Crystal & Space group & Functional & Volume [Å³ per atom] & observed \\
\hline
O2SrZn & Pnma & r2SCAN & 13.8 & volume = 13.90 Å³/atom (diffraction) \\
CHf2N & P4/mmm & r2SCAN & 12.0 & - \\
B20 SiTc & - & r2SCAN & 13.3 & - \\
Ga5Zr3 & Cmcm & r2SCAN & 17.7 & - \\
AlCV2 MAX phase & P63/mmc & r2SCAN & 11.8 & - \\
N4Sc5Zr & C2/m & r2SCAN & 14.1 & - \\
GaTi3N2 & P63/mmc & r2SCAN & 11.8 & - \\
AlCHfTa & P-6m2 & r2SCAN+rVV10 & 15.2 & - \\
K5Na3Nb5O24Ta3 & P1 & r2SCAN & 12.7 & - \\
Au2PdZr & Pmmn & r2SCAN & 17.5 & - \\
Cu2Si2Y & I4/mmm & r2SCAN & 15.6 & - \\
2H-CSi & - & r2SCAN & 10.3 & volume = 10.34 Å³/atom (diffraction) \\